Simulation summary

With r²SCAN, we obtain for Al₃PdCa (space group P2₁/m) a hyperbolic bandwidth of 0.00 eV and an average interband dielectric loss factor ε″ over the 800–2500 nm band of 37.

With r2SCAN+rVV10, we obtain for CaBi3S6 (space group P21/m) a calculated energy band gap of 0.0 eV.

With r²SCAN, we obtain for LiTlN₂O₆ (space group C2/c) a NN N–O separation of 1.25 Å, a NN Li–O separation of 2.03 Å and a NN Tl–O separation of 2.76 Å.

Calculations on GaTa₆Sb (space group Pm3̄) with r²SCAN yield a number of 5d electrons per tantalum atom in filled states of 4.1, a centroid of the occupied Ta 5d PDOS (EF = 0) of -1.96 eV, a number of 4s electrons per gallium atom in filled states of 1.1, a centroid of the occupied Ga 4s PDOS (EF = 0) of -7.23 eV, a number of 4p electrons per gallium atom in filled states of 2.6 and a centroid of the occupied Ga 4p PDOS (EF = 0) of -2.84 eV.

Calculations on CuNi₄Mg (space group F4̄3m) with r²SCAN yield a magnetic transition temperature (MFA) of 250 K and a TCW of 249 K.

With r²SCAN, we obtain for Al₅AuNi₄ (space group P4/mmm) a mean Ni Bader volume of 18.0 Å3, a mean Au Bader volume of 22.8 Å3 and a mean Al Bader volume of 6.2 Å3.

With r2SCAN+U, we obtain for Sr₃CrB₃O₉ (space group R3̄) an elastic tensor component C11 of 158 GPa, an elastic tensor component C12 of 57.3 GPa, an elastic tensor component C13 of 67.0 GPa, an elastic tensor component C33 of 232 GPa, an elastic tensor component C44 of 55.5 GPa and an elastic tensor component C14 of 1.2 GPa.

Calculations on C9H11N3O2S (space group Cc) with r2SCAN + SOC yield a spin-splitting energy ΔE (VB) of 5 meV and a spin-orbit-induced spin splitting in the conduction band of 0.00 meV.

Calculations on TaZrAs (space group I4/mmm) with r²SCAN yield a reflectance dip wavelength of 630 nm and a reflectance at the local minimum of the reflection spectrum of 52 %.

With r²SCAN, we obtain for Ag₃SrBa₂ (space group P4/mmm) an average net Bader charge per Ba atom of 1.12 e, an average net Bader charge per Sr atom of 1.30 e and an average net Bader charge per Ag atom of -1.18 e.

Calculations on NpY₃Na₃Se₈ (space group R3̄m) with r2SCAN+rVV10 yield a spacing between the uppermost valence band and the next one of like spin of 0.00 eV.

With r2SCAN+U, we obtain for PuNpY₂O₈ (space group P1̄) a volume of 13 Å3/atom.

Calculations on K3U2ZrS6 (space group C2/m) with HSE06 yield a calculated energy band gap of 0.0 eV.

With r²SCAN, we obtain for Ga₈RhMg₂ (space group P4/mmm) a real part ε1 of the complex permittivity for 633 nm light of -26 and a dielectric loss factor ε″ at 633 nm wavelength of 34.

With r2SCAN+rVV10, we obtain for K2BeVSe4 (space group Fddd) a ΔHf of -1.1 eV/atom.

With r²SCAN, we obtain for WFe2 (space group P63/mmc) a C_abs/V of a small sphere in water (400–700 nm) of 9.8 μm²/μm³ and a C_abs/V of a small sphere in water (700–1350 nm) of 3.6 μm²/μm³.

With r2SCAN shifted to the HSE06 gap, we obtain for BeLiRbF₄ (space group P6₃) a lowest photon energy with direct absorption coefficient α_dir ≥ 1 μm⁻¹ of 9.63 eV, a calculated absorption threshold measured from the band-gap energy of 0.44 eV, a lowest photon energy with direct absorption coefficient α_dir ≥ 10 μm⁻¹ of 10.29 eV, an α_direct at λ = 589 nm of 0.00 per μm and a η_max of an ideal 0.5 μm thick solar cell (direct transitions only) of 0.0 %.

Calculations on CaGeI4 (space group C2/m) with r2SCAN+rVV10 yield an electron effective mass along b of 0.20 mₑ, an electron effective mass along a direction 13° from the reciprocal axis c* of 0.67 mₑ and a conduction-band effective mass at 13° from the a axis of 1.5 mₑ.

With r²SCAN, we obtain for Ni₅Mg₇Y (space group Imm2) a density of states at the Fermi level of 0.49 per eV per atom.

Calculations on CsK2WF6 (space group P21/c) with r2SCAN+U yield a number of 2p electrons per fluorine atom in filled states of 5.7 and a barycentre of the filled part of the F 2p band referenced to the valence band edge Ev of -4.83 eV.

With r²SCAN, we obtain for Ti4VN (space group Cmc21) a number of 3d electrons per titanium atom in filled states of 2.9, a centroid of the occupied Ti 3d PDOS (EF = 0) of -1.52 eV, a number of 3d electrons per vanadium atom in filled states of 3.9, a centroid of the occupied V 3d PDOS (EF = 0) of -1.33 eV, a number of 2p electrons per nitrogen atom in filled states of 4.2 and a centroid of the occupied N 2p PDOS (EF = 0) of -5.25 eV.

Calculations on Ga₂Cu₃La (space group Cmmm) with r²SCAN yield a mean La Bader volume of 21.2 Å3, a mean Cu Bader volume of 14.6 Å3 and a mean Ga Bader volume of 17.3 Å3.

Calculations on Pt₃LiB (space group P6̄2m) with r²SCAN yield a principal component of the electric field gradient at the lithium site of 0.13 ×10²¹ V/m², an electric field gradient asymmetry η at the lithium nucleus of 0.02, an abs(CQ) for Li of 0.125 MHz and a highest zero-field quadrupole resonance frequency of the Li nuclei of 0.063 MHz.

Calculations on RuAlSrO₆ (space group P312) with r²SCAN yield a bulk modulus of 101 GPa.

Calculations on YbPdAuSi2 (space group I-4m2) with r²SCAN yield a calculated energy band gap of 0.0 eV.

Calculations on PdSe2 (space group Pbcn) with r²SCAN yield an average net Bader charge per Pd atom of 0.21 e and an average net Bader charge per Se atom of -0.11 e.

Calculations on RbFeF₄ (rubidium iron tetrafluoride) (space group Pbcm) with r2SCAN+U yield a volume of 15 Å3/atom. Experiment gives it a volume of 15.30 Å³/atom (diffraction).

Calculations on Al₂NiSr (space group Cmcm) with r²SCAN yield a shear modulus of 40.4 GPa, a Young's modulus of 98.8 GPa, a Poisson's ratio of 0.22, a density ρ of 3.99 g/cm3, a modulus of hydrostatic compression of 57.4 GPa and a universal anisotropy index A^U of 0.59.

With r2SCAN+U, we obtain for GaMnLa₂O₆ (space group P2₁/c) a depth of the other spin channel's band edge below the valence band maximum of 1.56 eV and an absolute difference between majority- and minority-spin CBM energies of 1.78 eV.

With r²SCAN, we obtain for PtCeRa₂O₆ (space group Fm3̄m) a highest zero-field quadrupole resonance frequency of the O nuclei of 1.95 MHz.

Calculations on Fe₃CrNb₂ (space group R3̄m) with r²SCAN yield an elastic tensor component C11 of 302 GPa, an elastic tensor component C12 of 122 GPa, an elastic tensor component C13 of 94.3 GPa, an elastic tensor component C33 of 284 GPa, an elastic tensor component C44 of 77.8 GPa and an elastic tensor component C14 of 11.2 GPa.

Calculations on Pt₇Y (space group Fm3̄m) with r²SCAN yield a CIELAB lightness L* of 83, a color coordinate a* of 0.00, a CIE b* of 10 and a C*ab of 10.